| Formula | Space group | Case | Functional | Volume [Å³/atom] | observed |
|---|---|---|---|---|---|
| FeSc | C2/m | - | r²SCAN | 17.0 | - |
| MnTaSi₂ | Cmcm | - | r²SCAN | 14.3 | - |
| TiBiSiO₅ | Pna2₁ | without spin polarization | r2SCAN+U+rVV10 | 13.7 | - |
| VO₂ | I4̄ | - | r2SCAN+U | 22.8 | VO2 (P21/c): volume 9.84 Å³/atom (diffraction) |